DFT results

MACE-MPA-0 (machine-learned potential) predicts that fcc Ca (space group Fm-3m) (at 2 GPa) has an average volume per atom of 38.3 Å³/atom. In the lab, Ca (Fm-3m) at ambient pressure shows a volume of 43.34 Å³/atom (diffraction). PBEsol gives EuZnSi (space group Immm) (-0.8% biaxial strain in the (100) plane) a D(E) averaged from about 0.2 eV below to about 0.2 eV above E_F of 1.680 states/eV per atom, a spin polarization near the Fermi level of 89.15 % and a highest spin moment of any atom of 6.495 μB. MACE-MPA-0 (machine-learned potential) predicts that Bi-II has an average volume per atom of 34.8 Å³/atom. Experiment gives Bi (R-3m) a volume of 35.39 Å³/atom (diffraction). r2SCAN gives TaNbO5 (space group Pmc21) (-1.5% biaxial strain in the (010) plane) a cell parameter a of 3.503 angstrom, a cell length b of 12.23 angstrom, a c of 5.490 angstrom, a D_calc of 4.996 g/cm^3, an average nearest-neighbour interatomic distance of 1.854 angstrom and a minimum first-shell distance around O of 1.795 angstrom. SCAN gives spinel CdY2S4 (space group Fd-3m) a m_e* of 0.26 m_e. PBE predicts that CoNi3Si8 (space group Cmmm) has an average volume per atom of 13.2 Å³/atom. LDA gives NiAg3 (space group P4/mmm) (-1.5% uniaxial strain along [110]) (remark: without LO-TO splitting) an ω_max(Γ) of 234 1/cm. HSE06@PBE predicts that a sheet of GaAsP2 (+1.5% uniaxial strain along a shortest lattice vector) has a theoretical electronic band gap of 1.13 eV. r2SCANh predicts that willemite-II Si3N4 (space group I-43d) has a theoretical minimum direct energy gap of 5.703 eV. Measurements on Si3N4 (γ, spinel, Fd-3m) find a band gap of 5.05 eV (direct). SevenNet-l3i5 (machine-learned potential) gives Sn2HfRuO6 (space group C2/m) an incompressibility of 158 GPa. SCAN gives NaLaPt10 (space group P6/mmm) (remark: doubtful: it includes the strain energy of another functional's geometry) a formation enthalpy of -0.59 eV per atom. PBE predicts that GeTi2O6 (space group C2) has a Debye characteristic temperature from elastic data of 295.6 K.